Calculated properties

| crystal | symmetry | functional | result | observed |
|---|---|---|---|---|
| CaFe2O4-type calcium gallate | - | HSE06 hybrid DFT | computed Eg (direct) 5.19 eV; mass density 5.63 g/cc; ΔE vs. competing phases 43 meV atom⁻¹ | - |
| GaPSe4 | #82 | r2SCAN meta-GGA | computed Eg (direct) 2.24 eV | - |
| PbTe2 | Pa-3 | HSE06 hybrid DFT | computed Eg (direct) 1.15 eV | - |
| Rb5AlO4 | #62 | HSE06 hybrid DFT | computed Eg (direct) 2.83 eV | - |
| CuScS2 | #156 | r2SCANh | computed Eg (direct) 2.47 eV; mass density 3.94 g/cc; ΔE vs. competing phases -28 meV atom⁻¹ | smallest direct gap = 2.3 eV (optical absorption) |
| Mg3VS4 | #221 | HSE06+D3 | computed Eg (direct) 3.52 eV; mass density 3.20 g/cc; ΔE vs. competing phases 30 meV atom⁻¹ | - |
| Mg2AsN3 | #36 | HSE06 hybrid DFT | computed Eg (direct) 4.29 eV; computed energy gap including spin-orbit interaction 4.16 eV; mass density 3.85 g/cc; ΔE vs. competing phases -87 meV atom⁻¹ | - |
| Rb4Pt3S5 | #193 | HSE06 hybrid DFT | computed Eg (direct) 2.61 eV | - |
| Rb2PdBi2 | #63 | HSE06 hybrid DFT | computed Eg (direct) 1.05 eV | - |
| Mg3InN3 | #10 | r2SCAN meta-GGA | computed Eg (direct) 1.45 eV | - |
| Ba3BiN | #194 | HSE06 hybrid DFT | computed Eg (direct) 1.41 eV | - |
| UMo6S8 | #148 | HSE06 hybrid DFT | computed Eg (direct) 1.01 eV; mass density 6.67 g/cc; ΔE vs. competing phases -60 meV atom⁻¹ | - |